When a sheet of PtS2 (+4% biaxial strain in its plane) is calculated with GFN1-xTB (tight binding), the harmonic mean of the directional hole effective masses is 1.379 m₀, the ΔE vs. the undeformed cell is 28.25 meV/atom and the mean in-plane stress (σ_xx + σ_yy)/2 (negative in compression) is 2.831 N/m. When In6P5As (space group C222) is calculated with DFT-PBE (remark: doubtful: the gap is so narrow that the bands may be inverted), the m_e* is 0.02 m₀. When Sn7Si3 (space group Imm2) is calculated with vdW-DF, the density of states N(E) averaged over approximately E_F ± 0.2 eV is 0.555 states/eV per atom. We ran DFT-r2SCAN on Mg3Cd3Zn2O8 (space group Pmm2) (+3% biaxial strain parallel to (001)) and found that its cell volume per atom is 11.3 Å³/atom. When a sheet of indium monoselenide (InSe) (ε_biax = +3% in plane) is calculated with PBE+D3(BJ), the CBM depth below vacuum is 4.68 eV. We ran DFT-PBEsol on 39R-SiC (space group R3m) (+3% biaxial strain in the (0001) plane) and found that its m_e* is 0.45 m₀. As measured, unstrained SiC (α, P63mc) has an electron mass of 0.6 m_e (averaged effective mass). When CsVMo2O8 (space group P-3m1) ([11-20]–[0001] shear strain: +3%) is calculated with DFT-PBEsol, the average nearest-neighbor distance is 1.890 Å, the shortest V–neighbor distance in the first coordination shell is 1.940 Å and the longest V–X distance (X = first-shell neighbor) is 1.954 Å. We ran PBE+D3(BJ) on hafnium titanate (HfTiO4) (space group P-3m1) and found that its elastic stiffness c33 is 36.21 GPa, its elastic stiffness c44 is 4.09 GPa and its Poisson's ratio (Hill) is 0.264. We ran DFT-r2SCAN on InAgO (space group Cmme) (remark: doubtful: it relaxed to a cell whose proportions differ from the given one's by over 8%) and found that its cell volume per atom is 19.0 Å³/atom. We ran DFT (LDA) on bismuth sodium titanate (NaBiTi2O6) (space group P4mm) (at 4 GPa) and found that its cell volume per atom is 11.3 Å³/atom. We ran DFT-PBEsol on InAl3N4 (space group Cm) (+0.5% uniaxial deformation along [001]) and found that its longest N–X distance (X = first-shell neighbor) is 2.121 Å and its mean strain normal to the load axis is -0.132 %. We ran MACE-MPA-0+D3(BJ) (machine-learned potential) on Al2TeO6 (space group P-421m) and found that its formation energy is -2.23 eV/atom. We ran PET-OMat-S (machine-learned potential) on RuRhAl (space group I4mm) and found that its formation energy is -0.40 eV/atom. We ran WC on TiVO4 (space group P-421m) (-1% uniaxial deformation along [001]) and found that its calculated band gap is 0.00 eV. When MgZnHf2O6 (space group R3) is calculated with r²SCAN+rVV10, the formation energy is -3.17 eV/atom. We ran GFN1-xTB (tight binding) on InGaAlP3 (space group P3m1) (+0.75% biaxial strain parallel to (11-20)) and found that its ΔE vs. the undeformed cell is 1.083 meV/atom and its mean in-plane stress σ_∥ (positive = tensile) is 1.000 GPa. We ran HSE06@PBE on Ga3AlO6 (space group Cm) (+3% biaxial strain in the (001) plane) and found that its calculated minimum direct band gap is 3.713 eV. In experiments on Al0.5Ga1.5O3 (alloy, monoclinic beta, C2/m), the band gap is 5.15 eV (film, XPS energy loss onset). We ran DFT-PBE on Mg3Zn4O7 (space group R3m) (ε_biax = +2% in the (11-20) plane, all other strains zero) and found that its average nearest-neighbor distance is 2.022 Å, its shortest Zn–neighbor distance in the first coordination shell is 2.026 Å and its longest Zn–X distance (X = first-shell neighbor) is 2.039 Å. We ran LAK on CoPd (space group P-6m2) (on the lattice of CoAg) and found that its density of states N(E) averaged over approximately E_F ± 0.2 eV is 1.027 states/eV per atom, its avg. Fermi velocity v_F is 3.334 10⁵ m/s, its spin polarisation in the vicinity of the Fermi level is -76.10 % and its highest spin magnetic moment among all atomic sites is 2.179 μ_B. When unstrained CoPd (phase not stated) is measured, the ordered moment is 1.97 μB (for Co, neutron diffraction). We ran MACE-MPA-0 (machine-learned potential) on KBiNb2O6 (space group Pmm2) and found that its cell volume per atom is 13.9 Å³/atom. We ran DFT-PBE on WAlN2 (space group P3m1) and found that its cell volume per atom is 11.3 Å³/atom. We ran DFT-PBE on ScTaC2 (space group P63/mmc) (-0.5% biaxial strain parallel to (11-20)) and found that its density of states N(E) averaged over approximately E_F ± 0.2 eV is 0.151 states/eV per atom, its ΔE vs. the undeformed cell is 0.900 meV/atom and its mean in-plane stress σ_∥ (positive = tensile) is -2.368 GPa. When wurtzite cadmium sulphide is calculated with DFT (LDA), the calculated minimum direct band gap is 1.026 eV. Experimentally, it has a band gap of 2.4 eV (295 K). We ran DFT-PBE on CuPt-ordered Ga2PAs and found that its formation energy is -0.37 eV/atom. When NbW2Mo (space group Pm) (+1.5% uniaxial deformation along [100]) is calculated with DFT-PBE, the cell volume per atom is 16.5 Å³/atom. We ran DFT-PBE on ZnSiO3 (space group Imm2) (-3% uniaxial strain along [010], other dimensions held) and found that its m_e* is 0.33 m₀. When PdIn3 (space group I4/mmm) is calculated with DFT-PBEsol, the cell volume per atom is 20.4 Å³/atom. We ran DFT-PBE on Sr3AlAs3 (space group Cmce) (-4.5% [100] uniaxial strain, lateral dimensions fixed) and found that its harmonic mean of the directional hole effective masses is 0.443 m₀, its ΔE vs. the undeformed cell is 16.54 meV/atom and its uniaxial stress (+ tensile, − compressive) is -4.257 GPa. We ran DFT-PBEsol on Zn6S4SeTe (space group P3m1) and found that its bulk elastic modulus is 69 GPa. We ran SevenNet-0 (machine-learned potential) on AuAsTe2 (space group P3m1) (remark: doubtful: it relaxed to a cell whose proportions differ from the given one's by over 8%) and found that its formation energy is -0.03 eV/atom. We ran DFT-PBE on Ru2GaP (space group P21) and found that its D_calc is 8.995 g/cc, its average nearest-neighbor distance is 2.357 Å, its a-axis lattice constant is 4.780 Å, its unit-cell parameter b is 4.825 Å, its c-axis length is 4.864 Å and its lattice parameter β (conventional cell) is 94.57 deg. When Hf4S7Se (space group R3m) is calculated with PET-MAD-S 1.6 (machine-learned potential), the elastic stiffness c44 is 28.02 GPa, the Poisson's ratio (Hill) is 0.234, the polycrystalline longitudinal sound velocity is 3.802 km/s, the aggregate shear-wave velocity V_S is 2.240 km/s and the Θ_D (elastic) is 258.1 K.